Simulation summary

formula; symmetry; case; experiment; theory; remark; result
AgFeGa4Se8; P1; Br substituting for Se (site 2 of 4), 1 in 16; -; DFT-PBE; -; "lattice constant a 5.518 Å; lattice constant b 7.055 Å; lattice constant c 10.61 Å; mean distance from the doped site to its 3 nearest neighbours 2.748 Å; change in volume per atom 1.831 %"
NiAs-type molybdenum mononitride; -; -; -; optB88-vdW; -; "density of states within about 0.2 eV of the Fermi level 0.825 states/eV per atom; mean Fermi velocity 3.528 10⁵ m/s"
SnSiGe2; P-4m2; neutral Si_i center, 32-atom cell, from the pure elements; -; DFT-PBEsol; -; formation energy 2.80 eV
InGaO3; R32; -; -; DFT-PBEsol; -; "lattice constant a 5.278 Å; lattice constant c 13.90 Å"
Ge4Si3; Cm; Ga_Ge center (site 4 of 8), 1 in 24; -; DFT-PBE; -; substitution energy 0.36 eV
Al7As4Sb3; R3m; neutral As_i center, 42-atom cell; Al7As4Sb3 (alloy, F-43m): band gap = 1.64 eV (film, photocurrent spectrum); LAK; -; "calculated widest gap near the Fermi level 0.866 eV; calculated gap between filled and empty levels 0.000 eV"
SnPtS2Te2; Cm; neutral V_Pt center, 24-atom cell; -; B3LYP; doubtful: the moment doesn't fit the electron count, so bands are partly filled on this k-mesh; "calculated gap between filled and empty levels 0.000 eV; net spin moment of the cell 0.501 μB; largest spin moment on one atom 0.145 μB"
cubic indium monoarsenide; F-43m; -; volume = 27.79 Å³/atom (diffraction); DFT-PBEsol; -; volume 28.1 Å³ per atom
RbCuBr3; Pbcn; -; -; DFT-PBEsol; not the ground state; "density of states within about 0.4 eV of the Fermi level 0.449 states/eV per atom; spin polarisation near the Fermi level -13.21 %; largest spin moment on one atom 0.345 μB"
Ti3WSi8; C2; In substituting for Si (next to 2 Si and 4 Ti), 1 in 24; -; DFT-PBEsol; doubtful; "lattice constant a 3.513 Å; lattice constant b 13.43 Å; lattice constant c 7.177 Å"
copper indium oxide (CuInO2); P3m1; (11-20) facet, 5.2 Å film; -; DFT-r2SCAN; -; electron affinity 4.68 eV
NaCu2; Fd-3m; -; -; DFT-PBEsol; -; density of states within about 0.4 eV of the Fermi level 0.276 states/eV per atom
Al2AsPO8; I-4; neutral V_Al center, 24-atom cell, from the pure elements; -; RPBE; doubtful: it includes the strain energy of another functional's geometry; formation energy 12.39 eV
Sn2SiC; R3m; (11-20) surface, 3.8 Å film; -; DFT (LDA); -; "mean distance to the nearest neighbour 2.042 Å; distance between the film's outermost nuclei 3.188 Å; shortest distance between two atoms 1.767 Å"
Cd2SSe (1 1 0); P4/mmm; 8.3 Å film; -; PBE+D3; -; density of states within about 0.2 eV of the Fermi level 0.109 states/eV per atom
Sn3PbSeS3; P4/mmm; -; -; PET-OMat-S (machine-learned potential); -; "shear modulus (Hill average) 24.63 GPa; Young's modulus (Hill average) 63.97 GPa; highest zone-centre vibration of the computed cell 122.7 cm⁻¹; Poisson's ratio (Hill average) 0.298; longitudinal speed of sound in a polycrystal 3.833 km/s; transverse speed of sound in a polycrystal 2.055 km/s"
WMoTe4; P21/m; neutral H interstitial, 24-atom cell; -; PBE+D3(BJ); -; largest shift of a host atom 0.161 Å
BiSbSe2Te; R3m; nanosheet, 1 layer; -; optB88-vdW; -; formation energy -0.17 eV per atom
WMoS2Se2; Pm; -; WMoS2Se2 (alloy, P63/mmc): optical gap = 1.74 eV (nanostructure, UV-Vis absorbance); HSE06@PBE; -; calculated smallest direct gap 1.917 eV
Cr3S4-type tricobalt tetraselenide (0 0 1); -; 15.8 Å film; -; DFT (LDA); doubtful; work function 5.23 eV
Hf2TiC3; P-3m1; -; -; r2SCAN+rVV10; -; density of states within about 0.4 eV of the Fermi level 0.128 states/eV per atom
Bi3SbSeSTe4; -; neutral Sb_Bi center (next to 1 Se and 5 Te) in a sheet, 20-atom cell, from the pure elements; -; DFT-PBEsol; -; formation energy 0.21 eV
Cu3VSe4; P-43m; -; -; DFT-PBE; -; highest zone-centre vibration of the computed cell 335.7 cm⁻¹
HfZrS2Se2; P2/m; nanosheet, 2 layers; -; GLLB-SC; -; electron effective mass 0.42 electron masses